HSEsol run on ordered Si0.5Ge0.375Sn0.125 (space group P3m1, trigonal), neutral antisite Si on the Sn sublattice, 32-atom cell finished: computed widest gap near the Fermi level = 0.638 eV, computed gap between filled and empty levels = 0.638 eV
HSE06@PBE run on In2TeSe (space group R3m), sheet, 2 layers (remark: doubtful) finished: ionization energy = 5.37 eV
rev-vdW-DF2 run on CrTaSe4 (space group P-6m2) (remark: doubtful) finished: lattice constant a = 3.336 Å, lattice constant c = 12.73 Å
MEAM (force field) run on MnFeNi (space group P3m1, trigonal) finished: volume = 11.7 Å³/atom
rSCAN run on Al14GeP12As3 (space group Cm, monoclinic) (remark: doubtful) finished: largest spin moment on one atom = 0.032 μB
DFT-PBE run on W2MoSi6 (space group Fmmm), (110) surface, 3.9 Å film finished: surface energy = 2.45 J/m2
DFT-PBEsol run on strontium carbide-I, (110) face, 14.6 Å film finished: electron affinity = 3.07 eV
DFT-PBE run on Sr2CoH6 (space group Fm-3m, cubic), Sb replacing Sr, 1 in 8 finished: lattice constant a = 7.530 Å, mean distance from the doped site to its 12 nearest neighbours = 2.830 Å, change in volume per atom = 4.033 %
DFT (r2SCAN) run on CuAl2-type Zr2Ni, Hf replacing Zr, 1 in 16 finished: density of states within about 0.4 eV of the Fermi level = 1.070 states/eV per atom
DFT-PBE run on YNbO4 (space group P21) finished: volume = 12.3 Å³/atom; vs expt.: YNbO4 (C2/c): volume 12.22 Å³/atom (diffraction)
PET-OMAD-S (machine-learned potential) run on SnS (tin monosulfide) (space group Pnma, orthorhombic), (010) face, 4.0 Å film finished: surface energy = 0.32 J/m2
DFT (r2SCAN) run on MgCd2C3N6 (space group C2/m, monoclinic), (010) face, 15.5 Å film finished: surface energy = 0.61 J/m2
DFT-PBE run on NbMoAl10 (space group R-3, rhombohedral), Ta replacing Mo, 1 in 4 finished: lattice constant a = 5.011 Å, lattice constant c = 26.54 Å, mean distance from the doped site to its 12 nearest neighbours = 2.833 Å, change in volume per atom = 0.727 %
DFT-PBE run on HfNb3O8 (space group C222, orthorhombic) finished: volume = 13.6 Å³/atom
DFT (r2SCAN) run on ordered HfGe0.5Si0.5O4 (space group C2/m, monoclinic) finished: hole mass (harmonic mean over directions) = 1.699 m_e
DFT-PBE run on Mg2Si (space group Fm-3m) finished: bulk modulus = 55 GPa; vs expt.: bulk modulus 57 GPa
hybrid DFT (HSE06) run on In3TeSeS (space group Cm, monoclinic), two-dimensional (2D) nanosheet, 2 layers (remark: doubtful) finished: electron affinity = 4.17 eV
DFT-PBEsol run on SbAs (space group R3m), (11-20) surface, 14.2 Å film finished: density of states within about 0.2 eV of the Fermi level = 0.083 states/eV per atom
DFT-PBEsol run on Cd4SSeTe2 (space group Cm) finished: shear modulus (Hill average) = 14.71 GPa, Young's modulus (Hill average) = 39.98 GPa, Poisson's ratio (Hill average) = 0.359, longitudinal speed of sound in a polycrystal = 3.454 km/s, transverse speed of sound in a polycrystal = 1.619 km/s, elastic Debye temperature = 174.3 K
DFT (LDA) run on Li4TaNb3O12 (space group R3) (remark: doubtful) finished: mean electron effective mass = 1.21 m_e
DFT-PBE run on MgCdZnO3 (space group P3m1, trigonal) finished: bulk modulus = 146 GPa
HSE06@PBE run on AlInN2 (space group R3m), (11-20) surface, 9.9 Å film finished: computed band gap = 1.96 eV; vs expt.: Al0.5In0.5N (alloy, wurtzite, P63mc): optical gap 2.56 eV (film, sputtered on sapphire, degenerate n-type 10^20-10^21 cm-3, Burstein-Moss shifted)
DFT (r2SCAN) run on Rh (space group Fm-3m), neutral He interstitial, 27-atom cell finished: largest shift of a host atom = 0.136 Å
PBEsol+D3(BJ) run on SnGeSi2O8 (space group Cmm2), neutral Ge-on-Si antisite (site 1 of 2), 24-atom cell, from the pure elements (remark: doubtful: it includes the strain energy of another functional's geometry) finished: formation energy = 2.73 eV
DFT (r2SCAN) run on Rh2NiPtPb8 (space group P422, tetragonal) finished: density of states within about 0.4 eV of the Fermi level = 0.564 states/eV per atom, energy of mixing from RhPtPb4 and RhNiPb4 in the I422 structure = 0.667 meV/atom
SCAN run on Sn2Ge5Si5 (space group Pm, monoclinic), P replacing Si (site 3 of 5), 1 in 10 (remark: doubtful: it includes the strain energy of another functional's geometry) finished: substitution energy = -0.05 eV
DFT-PBE run on AuCuSn2 (space group P-3m1) finished: formation energy = -0.12 eV/atom
DFT (r2SCAN) run on Ru3Pt (space group Imm2, orthorhombic), (100) face, 4.1 Å film finished: work function = 4.61 eV
AM05 run on ilmenite-type cadmium metastannate, (11-20) face, 8.2 Å film finished: ionization energy = 6.76 eV
DFT-PBE run on AuCuSnBi (space group P3m1, trigonal) finished: volume = 23.0 Å³/atom
DFT (r2SCAN) run on Cu2ZnSnS4 (CZTS) (space group I-42m, tetragonal) finished: lattice constant a = 5.403 Å, lattice constant c = 10.85 Å; vs expt.: a = 5.434, c = 10.856 Å (single crystal, single-crystal diffraction)
DFT-PBE run on HfVS4 (space group P2/c, monoclinic) finished: density of states within about 0.4 eV of the Fermi level = 0.448 states/eV per atom, spin polarisation near the Fermi level = 77.12 %, largest spin moment on one atom = 1.286 μB